MgZn₂O₃ [I-4m2], +4.5% axial strain in the [001] direction; PBE+D3(BJ); me*: 0.23 m_0
wurtzite cadmium sulfide, at 4.5 GPa; DFT (PBEsol); bulk modulus K: 81 GPa [experimental value: CdS (wurtzite, P63mc) at ambient pressure: bulk modulus = 62.7 GPa]
antifluorite Li2S [Fm-3m], -2.4% biaxial strain in the (111) plane; DFT (PBEsol); bulk modulus K: 48 GPa [experimental value: unstrained Li2S (Fm-3m): bulk modulus = 52 GPa]
calcite lutetium borate; HSE06@PBE; calculated Eg^dir: 7.490 eV
Cu₂Ge [P4/nmm]; DFT (PBEsol); formation energy from the elements: 0.02 eV/atom
titanium monosulfide (TiS) [P-6m2]; GFN1-xTB (tight binding); mean atomic volume: 15.6 Å³ per atom [experimental value: TiS (R-3m): volume = 14.86 Å³/atom (diffraction)]
MgO [Fm-3m], at 3 GPa; HSEsol; calculated Eg^dir: 6.602 eV [experimental value: MgO (Fm-3m) at ambient pressure: band gap = 7.7 eV (approximate)]
ScAlN₂ [P-4m2], lattice fixed to that of GaAlN₂; GW (G0W0@PBE); calculated Eg^dir: 4.270 eV
rock salt calcium selenide [Fm-3m]; r2SCAN meta-GGA; calculated Eg^dir: 3.461 eV [experimental value: smallest direct gap = 4.9 eV]
ZrSiC₂ [R3m], +0.75% axial strain in the [0001] direction; mBJ; me*: 0.54 m_0
GaB₃P₄ [P-43m]; PET-OMAD-S (machine-learned potential); mean atomic volume: 13.5 Å³ per atom
hcp lanthanum [P6₃/mmc], at 4 GPa; DFT (PBEsol); density of states within about 0.2 eV of the Fermi energy: 1.554 states/eV per atom; avg. Fermi velocity vF: 3.940 10⁵ m/s; orientationally averaged unscreened plasma frequency: 6.284 eV; intraband plasma energy for polarisation parallel to the basal plane: 5.949 eV; c-axis Drude plasma frequency: 6.904 eV; direction-averaged resistivity scaling figure of merit (ρ0λ): 6.922 10⁻¹⁶ Ω m²
TaAl [Pm-3m]; DFT (PBEsol); calculated VBM–CBM gap: 0.00 eV [experimental value: TaAl (phase not stated): band gap = 0 eV (metallic, no gap)]
CaPb₂P₂ [P-3m1]; PET-MAD-S 1.6 (machine-learned potential); formation energy from the elements: -0.62 eV/atom
NaInSe₂ [R-3m], biaxially strained by +1.2% in the (0001) plane; DFT (PBEsol); strain perpendicular to the (0001) plane: -0.885 %
Hg₂STe [P3m1]; Stillinger-Weber (force field); mean atomic volume: 29.0 Å³ per atom